First-principles data

| Compound | Symmetry | System | Functional | Result | experiment |
|---|---|---|---|---|---|
| potassium tin selenide K2Sn2Se5 | C2/c | under 3 GPa pressure | DFT (r2SCAN) | a-axis lattice constant 11.30 Å; b 7.774 Å; cell length c 11.89 Å; theoretical density 4.750 g/cc; mean NN distance 2.691 Å; minimum distance from K to its nearest neighbors 3.175 Å | - |
| Ta2Nb2AsP3 | Cm | -1.2% equibiaxial strain in (010) | DFT-PBEsol | a-axis lattice constant 11.70 Å; b 3.372 Å; cell length c 6.629 Å; theoretical density 9.477 g/cc; mean NN distance 2.512 Å; minimum distance from Nb to its nearest neighbors 2.500 Å | - |
| cubic strontium titanate | - | - | DFT (LDA) | a-axis lattice constant 3.862 Å; theoretical density 5.291 g/cc; mean NN distance 2.091 Å | a = 3.904 Å (neutron powder diffraction), density = 5.122 g/cm³ (293 K) |
| barium hafnium nitride BaHfN2 | R3m | +2.4% equibiaxial strain in (0001) | DFT-PBEsol | a-axis lattice constant 3.722 Å; cell length c 20.05 Å; theoretical density 7.120 g/cc; mean NN distance 2.141 Å; minimum distance from Ba to its nearest neighbors 2.507 Å; distance from Ba to its farthest first-shell neighbor 2.507 Å | - |
| scandium oxide | Pna21 | - | DFT (r2SCAN) | a-axis lattice constant 5.404 Å; b 9.172 Å; cell length c 9.941 Å; theoretical density 3.718 g/cc; mean NN distance 2.011 Å; minimum nearest-neighbour distance for Sc 1.960 Å | Sc2O3 (cubic, Ia-3): density = 3860 kg/m³, or 3.86 g/cm³ |
| Co-Ag-Cu compound CoAgCu3 | I4mm | +0.8% equibiaxial strain in (001) | DFT-PBEsol | a-axis lattice constant 2.629 Å; cell length c 17.83 Å; theoretical density 9.630 g/cc; mean NN distance 2.513 Å; minimum distance from Ag to its nearest neighbors 2.629 Å; distance from Ag to its farthest first-shell neighbor 2.721 Å | - |
| Sm2Ni2Cd | P4/mbm | - | DFT-PBE | a-axis lattice constant 7.410 Å; cell length c 3.812 Å | - |
| InGaTe2 | I222 | at 3 GPa | DFT (r2SCAN) | a-axis lattice constant 6.852 Å; b 8.065 Å; cell length c 8.123 Å; theoretical density 6.507 g/cc; mean NN distance 2.842 Å; minimum distance from Ga to its nearest neighbors 2.644 Å | - |
| manganese osmium oxide Mn2Os2O9 | Fdd2 | - | PBE+U | a-axis lattice constant 6.982 Å; b 28.65 Å; cell length c 6.793 Å | - |
| Co5Ni | P2/m | -0.75% biaxial strain in the (001) plane | DFT-PBEsol | a-axis lattice constant 4.220 Å; b 2.424 Å; cell length c 6.019 Å; theoretical density 9.531 g/cc; mean NN distance 2.424 Å; minimum distance from Co to its nearest neighbors 2.424 Å | - |
| PbZnSSe | P3m1 | ε_[1-100] = +1.5%, uniaxial | PBE+D3(BJ) | a-axis lattice constant 3.957 Å; cell length c 15.14 Å; theoretical density 6.271 g/cc; mean NN distance 2.556 Å; minimum distance from Se to its nearest neighbors 2.763 Å; distance from Se to its farthest first-shell neighbor 2.815 Å | - |
| W3MoSe4Te4 | Pmm2 | - | PBE+D3(BJ) | a-axis lattice constant 3.389 Å; b 13.37 Å; cell length c 5.855 Å; theoretical density 9.223 g/cc; mean NN distance 2.593 Å | - |
| ZnTe | F-43m | at 3 GPa | DFT-PBE | a-axis lattice constant 6.060 Å; theoretical density 5.760 g/cc; mean NN distance 2.624 Å; avg. NN distance at the Zn site (4 neighbors) 2.624 Å | ZnTe (F-43m) at ambient pressure: a = 6.1 Å (300 K), density = 5.51 g/cm³ (300 K) |
| indium gallium aluminum nitride In3Ga3Al2N8 | Cm | +3% equibiaxial strain in (100) | DFT-PBE | a-axis lattice constant 22.21 Å; b 3.419 Å; cell length c 5.939 Å; theoretical density 5.500 g/cc; mean NN distance 1.996 Å; minimum distance from N to its nearest neighbors 1.879 Å | - |
| cadmium manganese telluride CdMn2Te3 | P3m1 | ε_[0001] = +2%, uniaxial | DFT-PBE | a-axis lattice constant 4.160 Å; cell length c 20.56 Å; theoretical density 6.524 g/cc; mean NN distance 2.926 Å; minimum distance from Cd to its nearest neighbors 3.032 Å; distance from Cd to its farthest first-shell neighbor 3.104 Å | - |
| Sb5As3 | R3m | - | DFT-PBE | a-axis lattice constant 8.349 Å; cell length c 11.28 Å; theoretical density 6.098 g/cc; mean NN distance 2.781 Å | - |
| strontium europium oxide SrEu3O4 | Pm-3m | - | DFT-PBE | a-axis lattice constant 5.097 Å; theoretical density 7.617 g/cc; mean NN distance 2.549 Å | - |
| CoNi2Si6 | Immm | -0.5% biaxial strain in the (001) plane | DFT-PBEsol | a-axis lattice constant 3.763 Å; b 5.305 Å; cell length c 11.39 Å; theoretical density 5.036 g/cc; mean NN distance 2.298 Å; minimum distance from Si to its nearest neighbors 2.293 Å | - |
| hexagonal lanthanum oxide | - | - | DFT-PBEsol | a-axis lattice constant 3.905 Å; cell length c 6.036 Å; theoretical density 6.789 g/cc; mean NN distance 2.418 Å; minimum nearest-neighbour distance for La 2.348 Å | a = 3.937, c = 6.13 Å (hexagonal), density = 6.51 g/cm³ (theoretical full density) |
| aluminum indium gallium arsenide AlIn2Ga3As6 | P31m | - | DFT-PBEsol | a-axis lattice constant 7.086 Å; cell length c 6.752 Å; theoretical density 5.177 g/cc; mean NN distance 2.477 Å; minimum distance from Ga to its nearest neighbors 2.458 Å; distance from Ga to its farthest first-shell neighbor 2.494 Å | - |
| CsCl-type cesium bromide | Pm-3m | under 3 GPa pressure | DFT (r2SCAN) | a-axis lattice constant 4.134 Å; theoretical density 5.002 g/cc; mean NN distance 3.580 Å; minimum distance from Cs to its nearest neighbors 3.580 Å; distance from Cs to its farthest first-shell neighbor 3.580 Å; ΔV/V0 -12.69 % | CsBr (CsCl type, Pm-3m) at ambient pressure: a = 4.286 Å (298 K); CsBr (cubic, Pm-3m) at ambient pressure: density = 4.44 g/cm³ |
| GeSiC2 | P3m1 | +1% equibiaxial strain in (0001) | DFT-PBEsol | a-axis lattice constant 3.181 Å; cell length c 10.31 Å; theoretical density 4.586 g/cc; mean NN distance 1.921 Å; minimum distance from Ge to its nearest neighbors 1.957 Å; distance from Ge to its farthest first-shell neighbor 1.996 Å | - |
| V-Pd-Cu-Mg compound V3PdCu3Mg | P4mm | -2.4% equibiaxial strain in (001) | DFT-PBEsol | a-axis lattice constant 3.675 Å; cell length c 7.700 Å; theoretical density 7.569 g/cc; mean NN distance 2.574 Å; minimum distance from Mg to its nearest neighbors 2.576 Å; distance from Mg to its farthest first-shell neighbor 2.807 Å | - |
| spinel iron chromium sulfide | Fd-3m | under 2.5 GPa pressure | DFT-PBE | a-axis lattice constant 9.808 Å; theoretical density 4.056 g/cc; mean NN distance 2.288 Å; minimum distance from S to its nearest neighbors 2.251 Å; distance from S to its farthest first-shell neighbor 2.381 Å; ΔV/V0 -2.843 % | FeCr2S4 (Fd-3m) at ambient pressure: a = 9.989 Å (180 K, high-resolution synchrotron powder diffraction); FeCr2S4 (spinel, Fd-3m) at ambient pressure: density = 3.83 g/cm³ (experimental density) |